## Cs2Li2RhO4 (cesium lithium rhodium oxide) (space group Immm, orthorhombic), (001)-plane biaxial strain: +1%
PBEsol+DMFT results
largest lasting moment of a d shell in the paramagnet: 0.762 μB
largest instantaneous moment of a d shell: 1.413 μB

## Zn3STe2 (space group C222)
MACE-MPA-0 (machine-learned potential) results
lowest optical phonon at the zone centre (negative if imaginary): 47.77 cm⁻¹

## Br1 O6 Sr1 Tl1 (space group P312, trigonal)
DFT (r2SCAN) results
remark: doubtful: two programs disagree under PBEsol
volume: 14.6 Å³/atom

## CS2 (space group P42/mnm)
r2SCAN0 results
calculated smallest direct gap: 5.003 eV

## Ta3MoSe8 (space group Imm2), +1% uniaxial strain along [100]
r2SCAN+D3(BJ) results
longest distance from Mo to its first shell of neighbours: 2.559 Å
mean transverse strain: -0.206 %

## Ca4AgAuO6 (space group Cmcm), at 20 GPa
DFT (PBEsol) results
volume: 11.6 Å³/atom

## cubic PTO
DFT (r2SCAN) results
onset of strong absorption (10 per μm): 3.056 eV
reflectance at 589 nm: 24.83 %
refractive index at 589 nm: 2.986
extinction coefficient at 589 nm: 0.002
refractive index at 193 nm: 2.301
extinction coefficient at 193 nm: 1.623
experimental value: PbTiO3 (P4mm): refractive index 2.668 (ceramic, at 633 nm, 300 K, ellipsometry)

## Sc-Zr-Co compound ScZr3Co8 (space group R3m, rhombohedral)
LAK results
density of states within about 0.4 eV of the Fermi level: 1.201 states/eV per atom

## Cr-Co compound CrCo7 (space group P-6m2, hexagonal)
DFT (r2SCAN) results
remark: doubtful
volume: 10.9 Å³/atom

## Sc-Li-Zn compound Sc4Li3Zn (space group P4/mmm, tetragonal)
MACE-MPA-0 (machine-learned potential) results
remark: without LO-TO splitting
highest zone-center phonon: 333 cm-1

## Ti-Rh compound Ti8Rh (space group I4/mmm, tetragonal), external pressure of 12 GPa
DFT (r2SCAN) results
lattice constant a: 9.578 Å
lattice constant c: 2.978 Å
density: 5.905 g/cm³
mean distance to the nearest neighbour: 2.666 Å
mean distance from the Rh site to its 14 nearest neighbours: 2.854 Å

## Ti4AuC2As (space group P-6m2), +4.5% uniaxial strain along [11-20], other dimensions held
DFT (PBEsol) results
density of states within about 0.2 eV of the Fermi level: 0.694 states/eV per atom
energy relative to the unstrained cell: 17.81 meV/atom
uniaxial stress, positive in tension: 9.946 GPa

## Fe2Al2Si (iron aluminum silicide) (space group P-3m1, trigonal)
hybrid DFT (HSE06) results
volume: 12.7 Å³/atom

## C6H4N2O4 (space group P21/c), at 4.5 GPa
PET-OMAD-S+D3(BJ) (machine-learned potential) results
volume: 8.3 Å³/atom
experimental value: C6H4N2O4 (P21/c) at ambient pressure: volume 10.37 Å³/atom (90 K, diffraction)

## Ti-Ta-Cu compound Ti4TaCu5 (space group P4/mmm, tetragonal)
DFT (r2SCAN) results
density: 8.057 g/cm³
mean distance to the nearest neighbour: 2.704 Å
lattice constant a: 2.732 Å
lattice constant c: 19.05 Å
mean distance from the Cu site to its 12 nearest neighbours: 2.720 Å

## C1 Hf6 N5 (space group C2/m, monoclinic), under uniaxial strain of -0.8% in the [010] direction
MACE-MPA-0 (machine-learned potential) results
energy relative to the unstrained cell: 0.894 meV/atom
uniaxial stress, positive in tension: -3.065 GPa